Calculated properties

SnTiSr2O6 (space group P4/mmm, tetragonal)
functional: DFT (PBE)
remark: without LO-TO splitting
maximum zone-center phonon frequency (no LO-TO splitting): 764 1/cm

Al2CuPd (space group P-3m1, trigonal), using the AuCuAl2 cell parameters
functional: DFT (PBE)
remark: without LO-TO splitting
maximum zone-center phonon frequency (no LO-TO splitting): 248 1/cm

AlScYLaO6 (space group R3, rhombohedral), (10-10) biaxial strain, ε = +0.8%
functional: DFT (PBE)
volume: 12.2 Å³ per atom

BaSrMn2O6 (space group P-6m2), +2.4% uniaxial strain along [1-100]
functional: r2SCAN meta-GGA
remark: not the ground state
highest spin magnetic moment among all atomic sites: 2.808 μ_B
strain energy: 2.933 meV per atom
σ (uniaxial, tension positive): 3.142 GPa

WSSe (space group R3m, rhombohedral)
functional: PBE+D3(BJ)
volume: 18.5 Å³ per atom

HfZrO4 (space group Cmmm)
functional: r2SCAN+D3(BJ)-ATM
bulk modulus: 223 GPa

CeRu2Si2 (space group I4/mmm), -1% uniaxial strain along [100]
functional: PET-OMat-S (machine-learned potential)
strain energy: 0.814 meV per atom
σ (uniaxial, tension positive): -1.571 GPa

Al2ZnNiBe2 (space group Pm, monoclinic), P = 8 GPa
functional: DFT (PBE)
volume: 12.3 Å³ per atom

Hg2SnSe2Te (space group Imm2)
functional: DFT (PBEsol)
mean density of states in a window of roughly ±0.2 eV centred on EF: 0.303 states/eV per atom

PtGe (space group F-43m)
functional: DFT (PBE)
volume: 22.3 Å³ per atom
experiment: PtGe (Pnma): volume = 16.08 Å³/atom (diffraction)

ordered Ba0.5Sr0.5HfO3 (space group P4/mmm, tetragonal), [001] axis strained uniaxially by -1.2%
functional: DFT (PBEsol)
strain energy: 2.291 meV per atom
σ (uniaxial, tension positive): -4.232 GPa

In2ZnS4 (space group I-4, tetragonal)
functional: PET-OMAD-S (machine-learned potential)
bulk modulus: 35 GPa